{"formula": "AlAs2NP2", "sg": "P3m1", "xc": "DFT (PBEsol)", "frequency of the lowest Γ-point optical mode (negative values denote imaginary frequencies) [1/cm]": 31.26}
{"formula": "stibiocolumbite (NbO4Sb)", "case": "ε_biax = -0.5% in the (001) plane", "xc": "HSE06@PBE", "calculated lowest direct band-gap energy E_dir [eV]": 4.121, "lab value": "unstrained NbO4Sb (Pna21): band gap = 3.1 eV (powder)"}
{"formula": "W2MoSi6", "sg": "C222", "case": "+1.6% biaxial strain in the (100) plane", "xc": "DFT (PBE)", "E_strain [meV/atom]": 10.26, "average in-plane normal stress (+ tensile, − compressive) [GPa]": 7.385}
{"formula": "WNbRh3Al7 intermetallic", "sg": "P312", "xc": "DFT (PBEsol)", "calculated Eg [eV]": 0.00}
{"formula": "Mo3ReSe8 (molybdenum rhenium selenide)", "sg": "Pmm2", "xc": "PBE+D3(BJ)", "length of lattice vector a [angstrom]": 3.251, "b-axis lattice constant [angstrom]": 12.73, "lattice parameter c [angstrom]": 5.669, "ρ_calc [g/cc]": 7.826, "mean distance to the closest neighbouring atom [angstrom]": 2.517}
{"formula": "NiCuAl2 intermetallic", "sg": "P4/mmm", "case": "uniaxial strain ε = +3% along [001]", "xc": "DFT (PBE)", "volume per atom [Å^3/atom]": 12.7}
{"formula": "PtNiGe (platinum nickel germanide)", "sg": "Pm", "case": "ε_biax = -0.8% in the (010) plane", "xc": "MS2", "electronic density of states near the Fermi level (within about 0.4 eV) [states/eV per atom]": 0.288}
{"formula": "IrCo2Si6", "sg": "Immm", "xc": "PW91", "electronic density of states near the Fermi level (within about 0.2 eV) [states/eV per atom]": 0.382}
{"formula": "LiRuIn2 intermetallic", "sg": "Fm-3m", "case": "ε_biax = +3% in the (110) plane", "xc": "SevenNet-0 (machine-learned potential)", "volume per atom [Å^3/atom]": 18.0, "lab value": "unstrained LiRuIn2 (Fm-3m): volume = 16.69 Å³/atom (diffraction)"}
{"formula": "cubic perovskite O3PbTi", "xc": "B3LYP", "calculated lowest direct band-gap energy E_dir [eV]": 3.121}
{"formula": "Li2SrNb2O7 (lithium strontium niobium oxide)", "sg": "Cmcm", "case": "ε_biax = -1.5% in the (001) plane", "xc": "DFT (PBE)", "calculated lowest direct band-gap energy E_dir [eV]": 1.842}
{"formula": "Co6Ge5SiTi", "sg": "P6mm", "case": "uniaxial strain ε = +0.75% along [0001]", "xc": "DFT (PBEsol)", "length of lattice vector a [angstrom]": 4.914, "lattice parameter c [angstrom]": 7.673, "ρ_calc [g/cc]": 8.203, "mean distance to the closest neighbouring atom [angstrom]": 2.418, "shortest Si nearest-neighbour distance [angstrom]": 2.530, "maximum first-shell bond length around silicon [angstrom]": 2.546}
{"formula": "TiTaO4 (titanium tantalum oxide)", "sg": "R-3m", "xc": "CHGNet 0.3.0 (machine-learned potential)", "frequency of the lowest Γ-point optical mode (negative values denote imaginary frequencies) [1/cm]": 65.25}
{"formula": "ordered Sn0.5Si0.5C", "sg": "P-4m2", "xc": "DFT-LDA", "formation energy [eV atom⁻¹]": 0.34}
{"formula": "ZrSnSe4 (zirconium tin selenide)", "sg": "I-4", "case": "ε_biax = +4.5% in the (110) plane", "xc": "SevenNet-0 (machine-learned potential)", "E_strain [meV/atom]": 6.884, "average in-plane normal stress (+ tensile, − compressive) [GPa]": 0.814}
{"formula": "MgCu4Sn intermetallic", "sg": "F-43m", "case": "uniaxial strain ε = +0.75% along [110]", "xc": "BLYP", "remark": "doubtful", "electronic density of states near the Fermi level (within about 0.2 eV) [states/eV per atom]": 0.143}
{"formula": "monoclinic HfO2", "sg": "P21/c", "case": "at 5 GPa", "xc": "DFT (PBEsol)", "maximum first-shell bond length around hafnium [angstrom]": 2.199, "volume strain εV [%]": -2.875}
{"formula": "SrMnO3 (strontium manganese oxide)", "sg": "P6_3/mmc", "case": "ferromagnetically ordered", "xc": "RPBE", "net spin moment [μ_B/atom]": 0.60}
{"formula": "RuCuAl intermetallic", "sg": "F-43m", "case": "ε_biax = -3% in the (111) plane", "xc": "vdW-DF2", "calculated Eg [eV]": 0.00}
{"formula": "IrC (iridium carbide)", "sg": "Pnma", "xc": "DFT (PBE)", "remark": "doubtful: it includes the strain energy of another functional's geometry", "formation energy [eV atom⁻¹]": 0.73}
{"formula": "SnC7 (tin carbide)", "sg": "Cm", "xc": "GFN1-xTB (tight binding)", "remark": "doubtful: it relaxed to a cell whose proportions differ from the given one's by over 8%", "frequency of the lowest Γ-point optical mode (negative values denote imaginary frequencies) [1/cm]": 117.8}
{"formula": "Ta3Mo2CrN6 (tantalum molybdenum chromium nitride)", "sg": "P3m1", "case": "ε_biax = +0.5% in the (0001) plane", "xc": "DFT (PBEsol)", "volume per atom [Å^3/atom]": 10.0}
{"formula": "rock-salt HfN", "sg": "Fm-3m", "xc": "DFT (r2SCAN)", "volume per atom [Å^3/atom]": 11.5, "lab value": "volume = 11.53 Å³/atom (diffraction)"}
{"formula": "PdSe", "sg": "P63/mmc", "xc": "WC", "frequency of the lowest Γ-point optical mode (negative values denote imaginary frequencies) [1/cm]": 86.16}